{"formula": "trigonal Cs2BiTe2I", "sg": "P-3m1, no. 164", "xc": "HSE06", "calculated smallest direct gap [eV]": 1.81, "calculated band gap in the presence of spin-orbit coupling [eV]": 0.84}
{"formula": "monoclinic VB2O4", "sg": "Cc, no. 9", "xc": "r2SCAN+U", "calculated smallest direct gap [eV]": 1.88}
{"formula": "CaGa2Si2As2", "sg": "P-3m1", "xc": "HSE06", "calculated smallest direct gap [eV]": 1.15}
{"formula": "triclinic NaMo2O4 (sodium molybdenum oxide)", "sg": "P-1, no. 2", "xc": "HSE06", "calculated smallest direct gap [eV]": 1.00}
{"formula": "trigonal Ba3HfTi2O9 (barium hafnium titanium oxide)", "sg": "P-3m1, no. 164", "xc": "r2SCAN", "calculated smallest direct gap [eV]": 2.72}
{"formula": "alpha-germanium(II) selenide", "experiment": "smallest direct gap 1.21 eV (orthorhombic layered, 300 K, photoreflectance)", "xc": "HSE06", "calculated smallest direct gap [eV]": 0.33}
{"formula": "rhombohedral ZnIn2S4 (zinc thioindate)", "sg": "R3m, no. 160", "experiment": "ZnIn2S4 (hexagonal, P63mc): band gap 2.5 eV (powder, 300 K, UV-Vis diffuse reflectance)", "xc": "HSE06", "calculated smallest direct gap [eV]": 1.08}
{"formula": "hexagonal BaAl12O19 (barium aluminum oxide)", "sg": "P6_3mc, no. 186", "xc": "HSE06", "calculated smallest direct gap [eV]": 6.72, "calculated band gap in the presence of spin-orbit coupling [eV]": 6.72}
{"formula": "Ba4MgGe2N6", "sg": "Fddd", "xc": "HSE06", "calculated smallest direct gap [eV]": 2.89}
{"formula": "hexagonal CuTaSe2 (copper tantalum selenide)", "sg": "P6_3mc, no. 186", "xc": "r2SCANh", "calculated smallest direct gap [eV]": 1.59, "density [g/cc]": 8.99, "E_compound − E_competing phases [meV/atom]": 81}
{"formula": "antifluorite Mg2Sn", "sg": "Fm-3m", "experiment": "smallest direct gap 1.2 eV, density 3.6 g/cm³ (300 K)", "xc": "r2SCANh", "calculated smallest direct gap [eV]": 2.41, "density [g/cc]": 3.62, "E_compound − E_competing phases [meV/atom]": -69}
{"formula": "rocksalt magnesium polonide", "xc": "HSE06", "calculated smallest direct gap [eV]": 1.20}
{"formula": "GdInWO6", "sg": "Pna21", "xc": "HSE06", "calculated smallest direct gap [eV]": 4.44}
{"formula": "monoclinic NaMg2BiSe (sodium magnesium bismuth selenide)", "sg": "P2_1/c, no. 14", "xc": "HSE06", "calculated smallest direct gap [eV]": 1.77}
{"formula": "orthorhombic AlCrP2O2N4", "sg": "Pmc2_1, no. 26", "xc": "HSE06", "calculated smallest direct gap [eV]": 3.82}
{"formula": "Ba4Bi2O", "sg": "I4mm", "xc": "HSE06", "calculated smallest direct gap [eV]": 1.07}
{"formula": "monoclinic MgAs2Se4", "sg": "C2/m, no. 12", "xc": "HSE06", "calculated smallest direct gap [eV]": 1.28, "calculated band gap in the presence of spin-orbit coupling [eV]": 1.20}
{"formula": "rhombohedral WBSe3", "sg": "R3m, no. 160", "xc": "r2SCAN+rVV10", "calculated smallest direct gap [eV]": 1.76}
{"formula": "MgAl2SiP4", "sg": "Pc", "xc": "r2SCAN", "calculated smallest direct gap [eV]": 1.95}
{"formula": "tetragonal Hf2IrCuGe2 (hafnium iridium copper germanide)", "sg": "I-42d, no. 122", "xc": "HSE06", "calculated smallest direct gap [eV]": 0.90, "density [g/cc]": 11.52, "E_compound − E_competing phases [meV/atom]": 79}
{"formula": "sternbergite (AgFe2S3)", "xc": "HSE06", "calculated smallest direct gap [eV]": 2.21}
{"formula": "monoclinic LuBO3 (lutetium orthoborate)", "sg": "C2/c, no. 15", "xc": "HSE06", "calculated smallest direct gap [eV]": 6.82}
{"formula": "tetragonal SiSe2 (silicon(IV) selenide)", "sg": "I-42d, no. 122", "experiment": "SiSe2 (phase not stated): density 3.665 g/cm³", "xc": "HSE06", "calculated smallest direct gap [eV]": 3.33, "density [g/cc]": 1.95, "E_compound − E_competing phases [meV/atom]": 16}
{"formula": "TiGeWO6", "sg": "Cc", "xc": "r2SCANh", "calculated smallest direct gap [eV]": 2.02, "calculated band gap in the presence of spin-orbit coupling [eV]": 1.93, "density [g/cc]": 6.19, "E_compound − E_competing phases [meV/atom]": 75}